First-principles data

When undoped Ba2O6TiZr (alloy, Pm-3m) is measured, the band gap is 3.3 eV (diffuse reflectance). According to PBEsol, a neutral Zr self-interstitial in Ba2O6TiZr [Fm-3m] (calculated in a cell of 30 atoms) (remark: doubtful: the moment doesn't fit the electron count, so bands are partly filled on this k-mesh) has a calculated widest band gap in the vicinity of the Fermi level of 2.360 eV and a calculated energy separation between the highest filled and lowest empty states of 0.000 eV.
At the PBE level, neutral antisite Zn on the Cd sublattice (next to 1 S and 3 Se) in Cd3S2Se2Zn [P3m1] (calculated in a cell of 32 atoms) shows a calculated widest band gap in the vicinity of the Fermi level of 0.765 eV and a calculated energy separation between the highest filled and lowest empty states of 0.765 eV.
According to TPSS, GeSb2Te4 [R3m] has a calculated widest band gap in the vicinity of the Fermi level of 0.298 eV and a calculated energy separation between the highest filled and lowest empty states of 0.298 eV.
When undoped Cu3NbSe4 (P-43m) is measured, the band gap is 2.17 eV (powder, diffuse reflectance edge). At the r2SCAN level, a Mo-on-Nb substitution in sulvanite-type Cu3NbSe4 (1/4 substitution) shows a calculated widest band gap in the vicinity of the Fermi level of 0.966 eV and a calculated energy separation between the highest filled and lowest empty states of 0.000 eV.
Measurements on GaS (P63/mmc) find a band gap of 2.5 eV. At the LDA level, β-GaS [P6_3/mmc] shows a calculated widest band gap in the vicinity of the Fermi level of 1.422 eV and a calculated energy separation between the highest filled and lowest empty states of 1.422 eV.
According to HSEsol, a 2D form of Ge2SSe (biaxial strain ε∥ = -1.2%) has a calculated widest band gap in the vicinity of the Fermi level of 1.579 eV and a calculated energy separation between the highest filled and lowest empty states of 1.579 eV.
At the PBE level, a B-on-Si substitution (site 5 of 5) in SiSn [Cm] (1/15 substitution) shows a calculated widest band gap in the vicinity of the Fermi level of 0.349 eV and a calculated energy separation between the highest filled and lowest empty states of 0.000 eV.
At the revPBE+D3(BJ) level, a neutral Te monovacancy (next to 1 Bi and 2 Sb) in a sheet of BiSbTe3 (calculated in a cell of 20 atoms) shows a calculated widest band gap in the vicinity of the Fermi level of 0.455 eV and a calculated energy separation between the highest filled and lowest empty states of 0.310 eV.
As measured, unstrained La2O3 (P-3m1) has a band gap of 5.4 eV. According to PBE0@PBE, La2O3 [P-3m1] (with -1% equibiaxial strain applied parallel to (0001)) has a calculated widest band gap in the vicinity of the Fermi level of 6.422 eV and a calculated energy separation between the highest filled and lowest empty states of 6.422 eV.
According to PBEsol, a Cl-on-S substitution (site 1 of 2) in Ag3CsS2 [C2/m] (12.5% Cl-doped) has a calculated widest band gap in the vicinity of the Fermi level of 0.395 eV and a calculated energy separation between the highest filled and lowest empty states of 0.000 eV.
At the PBE0 level, a neutral Ti vacancy (site 2 of 2) in CoNiTi2O6 [R3] (40-atom cell) (remark: not the ground state; doubtful) shows a calculated widest band gap in the vicinity of the Fermi level of 3.160 eV.
According to HSE06@PBE, Si7Sn [P-43m] has a calculated widest band gap in the vicinity of the Fermi level of 0.795 eV and a calculated energy separation between the highest filled and lowest empty states of 0.795 eV.
At the B3LYP level, CaCdO6Si2 [C2/c] shows a calculated widest band gap in the vicinity of the Fermi level of 5.716 eV and a calculated energy separation between the highest filled and lowest empty states of 5.716 eV.
At the PBE0 level, a neutral As monovacancy in AsB2Sb [R3m] (calculated in a cell of 28 atoms) (remark: doubtful) shows a calculated widest band gap in the vicinity of the Fermi level of 0.548 eV.
At the LDA level, a Te-on-Br substitution in Br4CsK3 [Im-3m] (1/16 substitution) shows a calculated widest band gap in the vicinity of the Fermi level of 2.667 eV and a calculated energy separation between the highest filled and lowest empty states of 0.000 eV.
Experimentally, Mo0.5W0.5Se2 (monolayer, P63/mmc) has an optical gap of 1.57 eV (monolayer, 300 K, photoluminescence). At the r2SCAN0 level, MoSe4W [P-6m2] (with +2.4% equibiaxial strain applied parallel to (0001)) shows a calculated widest band gap in the vicinity of the Fermi level of 1.948 eV and a calculated energy separation between the highest filled and lowest empty states of 1.948 eV.
Experimentally, HfO2 (P21/c) has a band gap of 5.7 eV (monoclinic). According to PBEsol, monoclinic HfO2 [P21/c] has a calculated widest band gap in the vicinity of the Fermi level of 4.008 eV and a calculated energy separation between the highest filled and lowest empty states of 4.008 eV.
In the lab, LiI (P63mc) shows an optical gap of 6.12 eV (film, exciton spectrum). At the PBE level, Br substituting for I in LiI [P63mc] (1 in 18) shows a calculated widest band gap in the vicinity of the Fermi level of 4.431 eV and a calculated energy separation between the highest filled and lowest empty states of 4.431 eV.
According to PBE0, C4Si [R-3m] has a calculated widest band gap in the vicinity of the Fermi level of 2.710 eV and a calculated energy separation between the highest filled and lowest empty states of 2.710 eV.
At the PBE0@PBE level, Sb substituting for Ge in SnGe2SiO8 [C2] (1 in 4) shows a calculated widest band gap in the vicinity of the Fermi level of 2.345 eV, a calculated energy separation between the highest filled and lowest empty states of 1.991 eV, a total magnetic moment per cell of 1 μ_B and a maximum local spin moment of 0.183 μ_B.
According to HSE06, a neutral S monovacancy (site 6 of 8) in Mg3S8Zn5 [Pm] (calculated in a cell of 32 atoms) has a calculated widest band gap in the vicinity of the Fermi level of 2.406 eV and a calculated energy separation between the highest filled and lowest empty states of 2.406 eV.
Experiment gives Cl2Co (R-3m) an optical gap of 3.35 eV (single crystal, charge-transfer absorption edge). According to rVV10, Cl2Co [C2/m] has a calculated widest band gap in the vicinity of the Fermi level of 0.437 eV and a calculated energy separation between the highest filled and lowest empty states of 0.437 eV.
According to PW91, a Ge-on-P substitution in Al4As2PSb [P3m1] (1/4 substitution) has a calculated widest band gap in the vicinity of the Fermi level of 0.750 eV and a calculated energy separation between the highest filled and lowest empty states of 0.000 eV.
At the LDA level, a neutral P monovacancy in KPSn [P6_3mc] (calculated in a cell of 24 atoms) (remark: doubtful) shows a calculated widest band gap in the vicinity of the Fermi level of 0.428 eV.